| Crystal | Symmetry | Case | lab value | Functional | Remark | Calculated E_g [eV] |
|---|---|---|---|---|---|---|
| TlCu3Se2 | C2/m | +1.5% biaxial strain in the (001) plane | - | r2SCAN | - | 0.4 |
| Ti2NbWC3 | Cm | +2.4% biaxial strain in the (001) plane | - | MVS | - | 0.0 |
| sudovikovite (PtSe2) | - | +1% uniaxial strain along [11-20] | PtSe2 (1T, P-3m1): band gap 0.62 eV (film, bilayer, scanning tunneling spectroscopy) | HSE06+D3(BJ) | - | 0.0 |
| CaPbZn2O2S2 | P3m1 | on the lattice of SrPbZn2O2S2 | - | B3LYP | - | 3.6 |
| Sn4SSe3 | C2/m | -1.6% uniaxial strain along [001] | unstrained Sn4SSe3 (alloy, Pnma): band gap 0.99 eV (77 K) | MS0 | - | 0.0 |
| Yb2O2S | P-3m1 | at 12 GPa | - | PBEsol | doubtful: two programs disagree under PBEsol; 4f levels left out | 3.1 |
| MgLa2C2 | I4/mmm | - | - | r2SCAN | - | 0.0 |
| Nb2GeSe2 | R-3m | - | - | PBEsol+DMFT | - | 0.0 |
| C2Cl4N3P | Cmcm | - | - | HSE06+D3 | - | 5.0 |
| CrAsSiO | Pmmn | spins up-up-down-down | - | HSE06 | - | 0.0 |
| Hf4Co2Cu | R-3m | +2.4% uniaxial strain along [0001] | - | PBEsol | - | 0.0 |
| MoTi3NiSi7 | Pmm2 | on the lattice of MoCo3NiSi7 | - | optPBE-vdW | - | 0.0 |
| Al3GaSe6 | Cm | - | - | HSEsol | - | 2.9 |
| MgIn2SnAs4 | P1 | - | - | SCAN | - | 0.2 |
| Sb2SO6 | Ccce | - | - | Hartree-Fock | - | 9.3 |
| Cu6TaVTe8 | P-4m2 | - | - | HSE06 | - | 1.4 |
| Sr | Im-3m | -1.5% biaxial strain in the (111) plane | unstrained Sr (phase not stated): band gap 0 eV (metallic, no gap) | WC | - | 0.0 |
| C6H4ClN3 | P-1 | - | - | HSE06+D3(BJ) | - | 3.7 |
| TaNb2MoC4 | P-1 | P-1 order | - | HSE06 | - | 0.0 |
| VPd3 | P63/mmc | +1.5% biaxial strain in the (0001) plane, other dimensions held | - | PBEsol+DMFT | - | 0.0 |
| K3TaSeTe3 | R3m | -1% uniaxial strain along [0001] | - | revM11 | - | 6.3 |
| CuCo3Al2 | P4/mmm | on the lattice of TiCo3Al2 | - | PBEsol+DMFT | - | 0.0 |
| AlB4Sb3As2 | R3m | - | - | HSE06 | - | 0.0 |
| AlBNP | C2/m | at 5 GPa | - | r2SCAN+rVV10 | - | 1.6 |